Within GGA-PBE, the PbSnS2(11-20) surface in R-3m, rhombohedral (6.3 Å film) is found to have a workfunction of 3.94 eV. Experiment gives Sn0.5Pb0.5S (alloy, orthorhombic layered (SnS type), Pnma) a work function of 4.2 eV (film, (100) face, UPS).
Within GGA-PBEsol, a neutral C interstitial in MoSi2-type FeAl2 in I4/mmm (27-atom cell) (remark: doubtful: the moment doesn't fit the electron count, so bands are partly filled on this k-mesh) is found to have a theoretical E_LUMO − E_HOMO of 0.000 eV.